DFT results

We ran DFT-HSE06 on N₄Rb₂TiW (space group I4̄) and found that its cell volume per atom is 18.7 Å3/atom.

When Se₂Si (space group P3̄m1) is calculated with DFT (LDA), the cell volume per atom is 20.6 Å3/atom. Measurements on Se2Si (Ibam) find a volume of 28.25 Å³/atom (diffraction).

We ran DFT-PBEsol on Ti3Nb3Ge4 (space group Amm2) (-1% biaxial strain in the (001) plane) and found that its cell volume per atom is 15.7 Å3/atom.

We ran DFT-HSE06 on CsFrH₂Pt (space group P4/mmm) and found that its cell volume per atom is 27.7 Å3/atom.